With DFT-r2SCAN, we obtain for monoclinic Ta3VO8 (P2/m) (biaxially strained by -1% in the (001) plane) an average volume per atom of 11.5 Å^3/atom.
With DFT-PBEsol, we obtain for monoclinic AuAg2Cu2In7 (P2) (biaxially strained by -1% in the (001) plane) an average volume per atom of 19.7 Å^3/atom.
With PBE+D3(BJ), we obtain for montroydite (mercury oxide) (Pnma) (remark: doubtful) an average volume per atom of 16.8 Å^3/atom. In the lab, it shows a volume of 16.07 Å³/atom (diffraction).
Calculations on cubic SrTiO3 (Pm-3m) (+1.5% uniaxial strain along [111]) with optB88-vdW yield an average volume per atom of 12.2 Å^3/atom. In the lab, unstrained SrTiO3 (Pm-3m) shows a volume of 11.91 Å³/atom (diffraction).
Calculations on GaAl3AsSb3 (Cm) (+2% biaxial strain in the (100) plane) with PET-OMAD-S (machine-learned potential) yield an average volume per atom of 28.2 Å^3/atom.
Calculations on cubic CoSi (cobalt monosilicide) (Fm-3m) with DFT-r2SCAN yield an average volume per atom of 12.4 Å^3/atom.
With MACE-MPA-0 (machine-learned potential), we obtain for monoclinic Cd8SSe7 (Pm) an average volume per atom of 29.8 Å^3/atom.
With PBE+D3(BJ), we obtain for SnSSe (P-6m2) an average volume per atom of 22.9 Å^3/atom.
Calculations on hexagonal TaMo3S8 (P-6m2) (biaxially strained by +1.5% in the (0001) plane) with vdW-DF-cx yield an average volume per atom of 18.4 Å^3/atom.
Calculations on trigonal Al2AsSb (P3m1) (under uniaxial strain of +1% in the [1-100] direction) with PET-OMAD-S+D3(BJ) (machine-learned potential) yield an average volume per atom of 25.2 Å^3/atom.
Calculations on face-centered cubic elemental silver with DFT-r2SCAN yield an average volume per atom of 17.3 Å^3/atom. Measurements on it find a volume of 17.05 Å³/atom (293 K, diffraction).
With DFT-PBEsol, we obtain for beta-Mg3As2 (P-3m1) an average volume per atom of 21.0 Å^3/atom. Measurements on Mg3As2 (Pn-3m) find a volume of 22.70 Å³/atom (diffraction).
Calculations on rhombohedral SnGeSTe (R3m) (biaxially strained by -1.2% in the (0001) plane) with rev-vdW-DF2 yield an average volume per atom of 27.2 Å^3/atom.
With PET-OMat-S (machine-learned potential), we obtain for monoclinic Cd5ZnS6 (Cm) an average volume per atom of 25.1 Å^3/atom.
With DFT-PBE, we obtain for tetragonal SrNi2Ge2 (I4/mmm) (under 3 GPa pressure) an average volume per atom of 17.5 Å^3/atom.
Calculations on tetragonal Ba2HfZrP4 (P4mm) (biaxially strained by +2% in the (001) plane) with DFT-PBEsol yield an average volume per atom of 28.3 Å^3/atom.
Calculations on hexagonal CsF (cesium fluoride) (P63/mmc) with DFT-PBEsol yield an average volume per atom of 31.8 Å^3/atom. Experiment gives CsF (Fm-3m) a volume of 27.11 Å³/atom (diffraction).
Calculations on CoCdH3 (Cmcm) (at 4 GPa) with DFT (LDA) yield an average volume per atom of 7.9 Å^3/atom.
With DFT-PBEsol, we obtain for trigonal In2AlAs3 (P3m1) an average volume per atom of 26.3 Å^3/atom.
With DFT-PBEsol, we obtain for Dion–Jacobson layered perovskite CsLaNb2O7 (under uniaxial strain of +0.75% in the [001] direction) an average volume per atom of 15.5 Å^3/atom. Experiment gives unstrained CsLaNb2O7 (P4/mmm) a volume of 15.49 Å³/atom (296 K, diffraction).
With DFT-r2SCAN, we obtain for tetragonal Lu2ScAlO6 (I4/m) (under 4 GPa pressure) an average volume per atom of 10.7 Å^3/atom.
With PBE+D3(BJ), we obtain for trigonal W2SSe3 (P3m1) (biaxially strained by +0.75% in the (0001) plane) an average volume per atom of 19.5 Å^3/atom.
Calculations on cuprite dicopper oxide (under uniaxial strain of +3% in the [111] direction) with PET-MAD-S 1.6 (machine-learned potential) yield an average volume per atom of 12.7 Å^3/atom. Measurements on unstrained Cu2O (Pn-3m) find a volume of 12.97 Å³/atom (diffraction).
Calculations on hexagonal CaEu2Ga3Si3 (P63/mmc) with PBE+U yield an average volume per atom of 22.8 Å^3/atom.
Calculations on rhombohedral InGa4AlN6 (R3) with PET-OMat-S+D3(BJ) (machine-learned potential) yield an average volume per atom of 11.9 Å^3/atom.
With rev-vdW-DF2, we obtain for FeSe (P4/nmm) (-1.5% uniaxial strain along [110]) (remark: doubtful) an average volume per atom of 18.0 Å^3/atom. In the lab, unstrained FeSe (P4/nmm) shows a volume of 19.65 Å³/atom (293 K, diffraction).
Calculations on trigonal TaSi2C3 (P3m1) with DFT-PBEsol yield an average volume per atom of 11.5 Å^3/atom.
With DFT-PBEsol, we obtain for orthorhombic Ca5Ga2As6 (Pbam) an average volume per atom of 23.4 Å^3/atom. As measured, Ca5Ga2As6 (Pbam) has a volume of 23.90 Å³/atom (diffraction).
Calculations on tetragonal ZrAgGe (I4/mmm) with PET-MAD-S 1.6 (machine-learned potential) yield an average volume per atom of 18.4 Å^3/atom.
Calculations on wurtzite gallium(III) arsenide with GFN1-xTB (tight binding) yield an average volume per atom of 24.1 Å^3/atom. Experiment gives GaAs (F-43m) a volume of 22.59 Å³/atom (diffraction).
With PBE+D3(BJ), we obtain for Sn2S3Se (P3m1) an average volume per atom of 23.3 Å^3/atom.
With DFT-PBEsol, we obtain for monoclinic CoPdNi2Ge4 (Pm) (under uniaxial strain of -1.5% in the [100] direction) an average volume per atom of 13.6 Å^3/atom.